DFT results

1. In4As2PSb [I-4, no. 82]: r²SCAN theoretical energy band gap 0.17 eV
2. ilmenite-type CaSnO3: HSE06 theoretical energy band gap 4.75 eV; vs experiment: band gap = 4.4 eV (powder, optical absorption)
3. HgScAu2Si2 [P-6m2, no. 187], biaxially strained by +1.5% in the (0001) plane: r2SCAN+SOC theoretical energy band gap 0.00 eV
4. InGa2AlAs4 [Pmm2, no. 25], (001) biaxial strain, ε∥ = +1.6%, ε⊥ = 0: r2SCANh theoretical energy band gap 1.15 eV
5. 3R-WS2 [R3m], at 6 GPa: r2SCAN+D3(BJ) theoretical energy band gap 0.82 eV; vs experiment: WS2 (3R, R3m) at ambient pressure: optical gap = 2.07 eV
6. In3GaSb2As2 [P3m1, no. 156]: HSE06 theoretical energy band gap 0.00 eV
7. MgCdPbZnSe4 [I-4, no. 82]: PBEsol+D3 theoretical energy band gap 1.20 eV
8. Sn3GeO8 [P-4m2], +1% biaxial strain in the (110) plane: DD-PBE0 theoretical energy band gap 3.54 eV